ordered Mg0.75Zn0.25Se (P4/mmm) was studied in GGA-PBEsol (remark: without LO-TO splitting), where its highest-frequency Γ mode without LO–TO splitting equals 245 cm^-1.
Within HISS, the zirconium gallium selenide ZrGaSe (P4/nmm) is found to have a calculated band gap E_g of 0.0 eV.
Within HSE06 hybrid DFT, La3Y3InGa2Ge3 (C2) (+1.5% biaxial strain in the (001) plane) is found to have an average DOS within approximately ±0.4 eV of the Fermi level of 0.581 states/eV per atom, an E_strain of 5.311 meV/atom and an average of the two in-plane principal stresses (tension taken as positive) of 2.073 GPa.
the lead tin telluride Pb4SnTe5 (I4/mmm) was studied in DSH, where its calculated lowest direct bandgap equals 0.671 eV. When Pb0.8Sn0.2Te (alloy, Fm-3m) is measured, the band gap is 0.21 eV (300 K, p-type, electrolyte contact, near-surface region, capacitance-voltage extrapolation).
ordered Ba0.75Ca0.25 (P4/mmm) (constrained to the Ba3Sr lattice) was studied in r2SCAN-L, where its average electron speed at the Fermi level equals 1.822 10⁵ m/s.
Within GGA-PBEsol, ordered Mg1.5Zn0.5Ag (P4/mmm) (remark: without LO-TO splitting) is found to have a highest-frequency Γ mode without LO–TO splitting of 247 cm^-1.
Within HSE06 hybrid DFT, Na2AsPS4 (P1) is found to have a calculated band gap E_g of 2.4 eV.
Within GGA-PBEsol, the cesium yttrium cadmium iodide CsYCdI6 (P312) is found to have a bulk elastic modulus of 10 GPa.
the titanium tin nitride Ti3SnN2 (P63/mmc) was studied in PET-MAD-S 1.6 (machine-learned potential), where its elastic constant C44 equals 103.0 GPa, its Poisson's ratio (Voigt–Reuss–Hill average) equals 0.253, its polycrystalline longitudinal elastic wave velocity v_l equals 6.753 km/s, its polycrystalline transverse sound velocity equals 3.885 km/s and its Debye temperature from elastic wave velocities equals 551.4 K.
Ca3ZnO4 (Pm) was studied in r2SCAN meta-GGA, where its volume per atom equals 15 Å³ per atom.
Si5C3Ge2 (I-4m2) (ε_biax = +1.6% in the (001) plane) was studied in r2SCAN meta-GGA, where its volume per atom equals 14 Å³ per atom.
intermetallic Sc3HfAl8 (P3m1) was studied in MACE-MPA-0 (machine-learned potential), where its Hill shear modulus equals 71.46 GPa, its polycrystalline Young's modulus (Hill) equals 175.4 GPa, its elastic constant C11 equals 207.4 GPa, its elastic constant C12 equals 54.35 GPa, its elastic constant C13 equals 63.28 GPa and its elastic constant C33 equals 189.6 GPa.
Within GGA-PBEsol, the tantalum niobium vanadium carbide TaNbV2C3 (R3m) (remark: without LO-TO splitting) is found to have a highest-frequency Γ mode without LO–TO splitting of 714 cm^-1.
Within GGA-PBEsol, YSc2Al3N6 (P3m1) is found to have an enthalpy of formation of -1.6 eV atom⁻¹.
the titanium tungsten antimonide TiW5Sb2 (P-4m2) was studied in MACE-MPA-0 (machine-learned potential), where its bulk elastic modulus equals 302 GPa.
2H-SnS2 (P-3m1) (shear strain of +1.5% between the [1-100] and [0001] directions) was studied in rev-vdW-DF2, where its lowest q = 0 optical phonon frequency ν_opt (minus sign if imaginary) equals 192.8 cm^-1, its orientation-averaged phonon thermal conductivity at room temperature equals 9.412 W m⁻¹ K⁻¹, its κ_ph(300 K) perpendicular to the c axis equals 13.07 W m⁻¹ K⁻¹ and its isotopically pure lattice thermal conductivity κ_pure at room temperature, averaged over x, y and z equals 9.593 W m⁻¹ K⁻¹. Experimentally, SnS2 (P-3m1) has a thermal conductivity of 3.45 W/(m K) (nanostructure, 16 nm, in the basal plane, 295 K, microfabricated thermoelectric measurement platform).
HfZrMn4 (F-43m) was studied in r2SCAN-L (remark: doubtful), where its volume per atom equals 14 Å³ per atom.
intermetallic Ta5Mn (P4/mmm) was studied in HSEsol, where its average DOS within approximately ±0.2 eV of the Fermi level equals 0.694 states/eV per atom.
the strontium yttrium silver fluoride Sr2YAgF8 (I4/mmm) was studied in DD-RSH-CAM, where its calculated band gap E_g equals 9.1 eV.
Within r2SCAN meta-GGA, the sodium thallium indium fluoride Na2TlInF6 (R3) (shear strain of +4.5% between the [0001] and [11-20] directions) is found to have a lowest q = 0 optical phonon frequency ν_opt (minus sign if imaginary) of 50.39 cm^-1, an orientationally averaged electronic relative permittivity ε_r,∞ of 2.358 and a n_avg (long-wavelength limit, mean over directions) of 1.536.
ordered AgGe2Sb2.5As0.5 (Cm) was studied in SevenNet-0 (machine-learned potential), where its enthalpy of formation equals 0.1 eV atom⁻¹.
intermetallic Cu3Pt (R-3m) (constrained to the Cu3Ni lattice) was studied in HSE12s, where its calculated band gap E_g equals 0.0 eV. When unstrained Cu3Pt (disordered fcc (A1), Fm-3m) is measured, the band gap is 0 eV (metallic, no gap).
the barium iridium hydride Ba2IrH5 (I4mm) was studied in vdW-DF-C09, where its lowest q = 0 optical phonon frequency ν_opt (minus sign if imaginary) equals 90.42 cm^-1.
Within vdW-DF2, Cu2TeI6 (R-3) is found to have a conduction-band effective mass of 0.37 m₀.